Simulation summary

Formula  Symmetry  Case  Functional  Result  lab value
rhombohedral Os3Ba2KO12  R-3m  189Os Mössbauer spectroscopy  r2SCAN  isomer shift δ at the Os site referred to the iridium-189 source -1.19 mm/s  -
cubic AuPt4Ca  F-43m  -  r2SCAN  calcium 3d density of states at the Fermi energy per eV per calcium atom 0.56; platinum 5d density of states at the Fermi energy per eV per platinum atom 0.89; gold 5d density of states at the Fermi energy per eV per gold atom 0.078  -
orthorhombic InLa2Ge2  Pbam  -  r2SCAN  Vzz at the In nucleus -10.1 ×10²¹ V/m²; In quadrupolar asymmetry parameter ηQ 0.65; magnitude of the In quadrupole coupling constant 189 MHz; highest pure quadrupole resonance frequency of indium 30.4 MHz  -
orthorhombic PdSe2  Pbca  -  r²SCAN+rVV10  imaginary part of the interband dielectric function at 3 eV 12; imaginary part of the interband dielectric function at 5 eV 6.1  -
orthorhombic Pd4TiSc  Cmcm  -  r2SCAN  color coordinate L* 76; a* (CIELAB colour) 3; b* (CIELAB color) -3; C* value in CIELAB color space 4  -
tetragonal Al2Mg2La  I4/mmm  -  r2SCAN  ε′(633 nm) -2.8; Im(ε) at 633 nm 22  -
Fe3Al2Si  P-3m1  -  r2SCAN  Vzz at the Al nucleus 0.27 ×10²¹ V/m²; Al quadrupolar asymmetry parameter ηQ 0.27; magnitude of the Al quadrupole coupling constant 0.963 MHz; highest pure quadrupole resonance frequency of aluminum 0.285 MHz; Vzz at the Si nucleus 1.33 ×10²¹ V/m²; Si quadrupolar asymmetry parameter ηQ 0.62  -
Fr3Cu3Sb2  R-3m  -  r²SCAN+rVV10  electron effective mass mn* (density of states) 0.73 m0; Nc at 300 K 1.6e+19 per cm³; splitting between the lowest and second-lowest conduction bands 0.63 eV; effective hole mass 0.92 m0; density of states effective mass of holes 3.3 m0; 300 K effective density of valence-band states NV 1.5e+20 per cm³  -
Cs2PaI5F  I4mm  -  r²SCAN+rVV10 shifted to the HSE06 gap  long-wavelength refractive index 1.79; ion-clamped dielectric constant 3.21; refractive index n (λ = 589 nm) 1.83; birefringence Δn at long wavelengths 0.031; refractive-index anisotropy at 589 nm 0.033; νd 30  -
TlCd3O4  Pmn21  -  r2SCAN  O 2p PDOS per atom integrated over occupied states 5.2; centre of gravity of the occupied O 2p states with respect to the Fermi energy -3.95 eV  -
rhombohedral Ni2Ba2FrF9  R3m  -  r²SCAN+U  mean atomic volume 15 Å³ per atom  -
cubic Ga7Pt3  Im-3m  -  r2SCAN  Bader partial charge averaged over Pt sites -1.31 e; Bader partial charge averaged over Ga sites 0.56 e  -
Mg2Pd5Cu  Pbam  -  r2SCAN  plasma energy ħω_p 4.55 eV; rms Fermi velocity ⟨v_F²⟩^(1/2) 5.19 ×10⁵ m/s; product of resistivity and mean free path 14.1 ×10⁻¹⁶ Ω m²; smallest intraband plasma frequency 4.05 eV; largest principal value of ωp 4.85 eV; best-axis ρλ 12.7 ×10⁻¹⁶ Ω m²  -
C19H16ClNO3  P21  -  r²SCAN+rVV10  mean Bader atomic volume of carbon 10.0 Å3; mean Bader atomic volume of hydrogen 6.5 Å3; mean Bader atomic volume of oxygen 17.1 Å3; mean Bader atomic volume of nitrogen 7.0 Å3; mean Bader atomic volume of chlorine 30.3 Å3  -
orthorhombic SnLaSi  Cmcm  -  r2SCAN  DOS at EF 0.42 per eV per atom  -
LaRu2B2  I4/mmm  -  r2SCAN  unscreened Drude plasma energy 3.60 eV; smallest principal Drude plasma energy ħω_p 2.29 eV; lowest volume plasmon energy Ep 13.50 eV; total solar absorptance of an opaque surface 58 %; T_vis of a 10 nm film 33 %; hyperbolic bandwidth 0.05 eV  -
MgNi4Ga8  I4/mmm  -  r2SCAN  mean Bader atomic volume of magnesium 6.3 Å3; mean Bader atomic volume of nickel 13.2 Å3; mean Bader atomic volume of gallium 15.2 Å3  -
C3H12BN  P21/c  -  r²SCAN+rVV10  mean atomic volume 8 Å³ per atom  volume = 8.49 Å³/atom (93 K, diffraction)
monoclinic Co6Zn4MgO16  Cm  -  r²SCAN+U  distance to the convex hull 141 meV atom⁻¹; mass density 5.63 g/cc  -
Sr2IrNbO6  Fm-3m  -  r2SCAN  mean Bader atomic volume of strontium 16.1 Å3; mean Bader atomic volume of iridium 12.4 Å3; mean Bader atomic volume of niobium 8.7 Å3; mean Bader atomic volume of oxygen 12.3 Å3  -
ZnP3  Pmmn  -  r2SCAN  zinc 3d density of states at the Fermi energy per eV per zinc atom 0.001; phosphorus 3p density of states at the Fermi energy per eV per phosphorus atom 0.067  -
tetragonal WK2F6  P4_2/mnm  -  r²SCAN+U shifted to the HSE06 gap  calculated absorption onset relative to the band gap 4.18 eV; optical absorption edge at 10 μm⁻¹ (direct transitions only) 6.40 eV; direct absorption coefficient at 589 nm 0.00 per μm; ideal PCE at 0.5 μm absorber thickness (direct transitions only) 0.3 %  -
monoclinic PuIn2CsCl6  C2  -  r²SCAN+U  absolute difference between majority- and minority-spin VBM energies 0.54 eV; opposite-spin conduction band edge above the CBM 1.21 eV  -
trigonal PtBaTeO6  P312  -  r2SCAN  bulk elastic modulus 103 GPa  -